PBEsol+D3(BJ) predicts that ordered Mg0.25Zn0.75O(11-20) [P3m1] (film 6.5 angstroms in thickness) has a theoretical E_gap of 1.8 eV. In experiments on Mg0.25Zn0.75O (alloy, P63mc), the band gap is 3.83 eV (film, optical absorption).

MACE-MPA-0 (machine-learned potential) predicts that Ag substituting for Cu in AuCuSb2 [P-3m1] (1 in 9) has a substitutional energy of 0.2 eV.

DFT (PBE) predicts that AgNa5Li2O4 [C2/m] (remark: doubtful: the cell and its end members may not have kept one structure) has an energy of mixing ΔE_mix (reference states: LiAg3O2 and LiNa3O2, both in space group Ibam) of -53.65 meV atom⁻¹.

DFT-LDA predicts that a (11-20) film of TiS (about 11 Å thick, with Te for the outermost S) has an electronic DOS in a window of about ±0.2 eV centered on the Fermi energy of 0.814 states/eV per atom, a spin polarization ratio near the Fermi energy of 15.40 % and a largest on-site spin moment of 0.262 Bohr magnetons.

PBEsol+D3 predicts that In substituting for Ge in Mg2SnGeO6 [R3] (1 in 4) has a theoretical largest energy gap near the Fermi level of 2.777 eV and a theoretical gap between the highest occupied and lowest unoccupied levels of 0.000 eV.

rSCAN predicts that the (010) surface of CsInTe3 [P21/c] (19.9 Å film) has an electron affinity of 3.1 eV.

revPBE+D3(BJ) gives a 2D sheet of GeAsSe [Pnna] (1 monolayer) (remark: doubtful: it includes the strain energy of another functional's geometry) a heat of formation of 0.0 eV atom⁻¹.

DFT (PBE) gives the neutral As vacancy (V_As) in rock-salt LaAs [Fm-3m] (calculated in a cell of 32 atoms) a mean radial displacement of the defect's first coordination shell (positive outward) of 0.090 Å and a largest host-atom relaxation distance of 0.090 Å.

DFT (PBE) gives a slab cut parallel to the (11-20) plane of MgSiAs2 (approximately 10 Å thick, indexed in the ordered unit cell, with P on the outermost As sites) a theoretical minimum direct band gap of 0.469 eV.

r²SCAN+rVV10+SOC predicts that neutral interstitial Li (Li_i) in ZnHg2Te3 [C2] (24-atom supercell, elemental reference states) (remark: doubtful: it includes the strain energy of another functional's geometry) has a defect formation energy of -0.4 eV.

DFT (PBEsol) predicts that substitutional Br on the Se site (Br_Se) (site 2 of 3) in PtSeTe [Cm] (1 in every 9 substituted) has an electronic DOS in a window of about ±0.4 eV centered on the Fermi energy of 0.389 states/eV per atom.

DFT (PBE) predicts that the neutral Rb vacancy (V_Rb) in ZrRbCsCl6 [F-43m] (calculated in a cell of 36 atoms) has a net spin magnetization integrated over the cell of 0.997 Bohr magnetons and a largest on-site spin moment of 0.021 Bohr magnetons.

PBE+D3(BJ) gives Rb4HCl3(110) [P4/mmm] (film 9.7 angstroms in thickness) an electron affinity of 0.8 eV.

r2SCAN meta-GGA predicts that neutral Y on the Cu site (Y_Cu) in Cu4ScY3 [Im-3m] (calculated in a cell of 32 atoms) has an electronic DOS in a window of about ±0.4 eV centered on the Fermi energy of 0.704 states/eV per atom.

DFT (PBE) gives α-PbO2-type SnO2 [Pbcn] a theoretical E_gap of 1.3 eV. Measurements on SnO2 (Pbcn) find a band gap of 3.74 eV (film, optical transmission).

r2SCAN meta-GGA gives substitutional Cu on the Au site (Cu_Au) in purple plague (Al2Au) [Fm-3m] (1 in every 16 substituted) a lattice parameter a of 5.994 Å, a mean dopant-site bond length (CN = 8) of 2.498 Å and a per-atom volume change ΔV/V0 of -0.784 %.

PET-OMAD-S (machine-learned potential) predicts that Sn4Ge10SiC [Pm] has an atomic volume of 24 Å³/atom.

HSE06@PBE gives Ga2AlAs3(11-20) [P3m1] (film 8.0 angstroms in thickness) a theoretical E_gap of 1.7 eV.

DFT (PBE) predicts that Zn2Li3SbO6(010) [C2/m] (film 9.2 angstroms in thickness) has a surface energy σ of 0.9 J m-2.

DFT-LDA predicts that L12 Ni3Mn(111) [Pm-3m] (film 6.2 angstroms in thickness) (remark: doubtful: it includes the strain energy of another functional's geometry) has a surface energy σ of 2.6 J m-2.

r²SCAN+rVV10 gives a 2D sheet of BiSbTe3 [C2/m] (2 ML) an electron affinity of 4.3 eV.

DFT (PBEsol) predicts that InSc5N6(100) [C2/m] (film 9.5 angstroms in thickness) has an ionization potential (IP) of 3.5 eV.

DFT-LDA predicts that substitutional Co on the Ni site (Co_Ni) (7-fold site) in Ni3Fe3Se8 [P-1] (1 in every 6 substituted) (remark: doubtful) has a net spin magnetization integrated over the cell of 3.256 Bohr magnetons.

DFT-LDA gives Cu2NF [P-4m2] an electronic DOS in a window of about ±0.4 eV centered on the Fermi energy of 0.366 states/eV per atom.